DFT results

- Fe5CoSe6 [P-3m1, #164], ε_[11-20] = +1.5%, uniaxial: DFT (PBE) a-axis length 3.800 angstrom, c 15.11 angstrom, ρ_calc 7.062 g/cm³, average distance from each atom to its closest neighbor 2.480 angstrom, minimum distance from Se to its nearest neighbors 2.494 angstrom, distance from Se to its farthest first-shell neighbor 2.602 angstrom
- In4GaSb5 [Cm, #8], +2.4% (001) biaxial strain: DFT (PBE) a-axis length 15.72 angstrom, b-axis length 4.758 angstrom, c 11.31 angstrom, ρ_calc 5.228 g/cm³, average distance from each atom to its closest neighbor 2.826 angstrom, minimum distance from In to its nearest neighbors 2.878 angstrom
- BaMgC2O6 [R-3m], +2.25% biaxial strain in the (10-10) plane: DFT (PBE) a-axis length 5.060 angstrom, c 17.25 angstrom, ρ_calc 3.607 g/cm³, average distance from each atom to its closest neighbor 1.542 angstrom, minimum distance from Ba to its nearest neighbors 2.976 angstrom, distance from Ba to its farthest first-shell neighbor 3.375 angstrom; vs measured: unstrained BaMgC2O6 (R-3m): a = 5.022, c = 16.752 Å (X-ray diffraction); unstrained BaMgC2O6 (norsethite): density 3.838 g/cm³ (298 K, X-ray cell volume)
- GeSb2STe3 [Imm2, #44]: DFT (PBE) a-axis length 5.948 angstrom, b-axis length 6.054 angstrom, c 12.19 angstrom, ρ_calc 5.532 g/cm³, average distance from each atom to its closest neighbor 2.723 angstrom
- PbHg4Se5 [I4/mmm, #139], at p = 3 GPa: DFT (PBE) a-axis length 4.113 angstrom, c 28.76 angstrom, ρ_calc 9.587 g/cm³, average distance from each atom to its closest neighbor 2.838 angstrom, average distance from the Hg site to its 6 nearest neighbors 2.890 angstrom
- Pb2FeTaO6 [Fm-3m, #225]: PBE+U a-axis length 8.070 angstrom
- FeCoNi2 [Pmm2], -2% biaxial strain in the (001) plane: DFT (PBEsol) a-axis length 3.412 angstrom, b-axis length 3.421 angstrom, c 7.125 angstrom, ρ_calc 9.271 g/cm³, average distance from each atom to its closest neighbor 2.416 angstrom, minimum distance from Co to its nearest neighbors 2.416 angstrom
- Mo3Sb7 [Im-3m, #229]: DFT (PBE) a-axis length 9.666 angstrom, ρ_calc 8.387 g/cm³, average distance from each atom to its closest neighbor 2.827 angstrom, minimum distance from Mo to its nearest neighbors 2.814 angstrom, distance from Mo to its farthest first-shell neighbor 3.047 angstrom; vs measured: a = 9.568 Å (polycrystal, diffraction)
- Ba3Ti2SnO9 [Cmmm, #65]: DFT (PBEsol) a-axis length 5.692 angstrom, b-axis length 17.08 angstrom, c 4.038 angstrom, ρ_calc 6.518 g/cm³, average distance from each atom to its closest neighbor 2.148 angstrom
- laitakarite (Bi4Se3) [R-3m]: PBE+D3(BJ) a-axis length 4.276 angstrom, c 39.52 angstrom, ρ_calc 8.540 g/cm³, average distance from each atom to its closest neighbor 2.960 angstrom, minimum distance from Bi to its nearest neighbors 2.899 angstrom, distance from Bi to its farthest first-shell neighbor 3.416 angstrom; vs measured: a = 4.27, c = 40 Å (hexagonal axes, R-3m, single crystal, X-ray diffraction)
- RbCuCoF5 [Imma, #74]: PBE+U a-axis length 6.330 angstrom, b-axis length 7.498 angstrom, c 10.51 angstrom
- double perovskite Ba2YNbO6, +1% (111) biaxial strain: DFT (PBEsol) a-axis length 8.439 angstrom, ρ_calc 6.108 g/cm³, average distance from each atom to its closest neighbor 2.206 angstrom, minimum distance from Ba to its nearest neighbors 2.943 angstrom, distance from Ba to its farthest first-shell neighbor 3.004 angstrom, εzz (z normal to the (111) plane) -0.848 %; vs measured: unstrained Ba2YNbO6 (Fm-3m): a = 8.436 Å, density 6.11 g/cm³